r2SCAN+rVV10 run on Sn4As3 [I-43d] finished: V/N = 24 Å3/atom [experimental value: Sn4As3 (R-3m): volume 24.76 Å³/atom (diffraction)]
r2SCAN+rVV10 run on BaLaSmCuO₅ [Cmmm] finished: volumetric mass density = 7.25 g/cm^3, energy above the lowest-energy combination of other phases = 3 meV/atom
r2SCAN run on Sm3(BO3)S3 [P-1] finished: r2SCAN phonon thermal conductivity in the a direction at room temperature from Boltzmann transport theory = 3.70 W/(m·K), BTE-calculated b-direction phonon thermal conductivity κph at room temperature in r2SCAN = 2.79 W/(m·K), lattice thermal conductivity along [001] at room temperature obtained by solving the BTE with r2SCAN force constants = 3.15 W/(m·K), phonon mean free path at which the normalized cumulative κL reaches 0.5 (BTE with r2SCAN, T = 300 K) = 44.6 nm, Tr(κL)/3 of the isotopically pure material at room temperature (BTE, r2SCAN functional) = 3.25 W/(m·K), four-phonon scattering rate of heat-carrying phonons normalized to their total rate at room temperature (Boltzmann equation, r2SCAN functional) = 8.0 %
r2SCAN+rVV10 run on ZnSbO₂Cl [P2₁/m] finished: V/N = 16 Å3/atom
r2SCAN+U run on alpha-NiMoO₄ finished: lowest optical phonon frequency ω_opt(Γ) = 95 cm^-1
r2SCAN+rVV10 run on CsSmGeSe₄ [P2₁2₁2₁] finished: ΔEf = -1.4 eV atom⁻¹
HSE06 run on In₆IrO₁₂ [R3̄] finished: calculated E_gap = 1.9 eV
r2SCAN with the gap of G0W0 from r2SCAN, with independent particles run on Na₂Er₂B₂SeO₁₀ [P2₁/c], gap: G0W0, wavelength: 193, period: 100, width: 30, height: 150 finished: film RI at 193 nm = 2.03, extinction coefficient k of the film at 193 nm = 0.28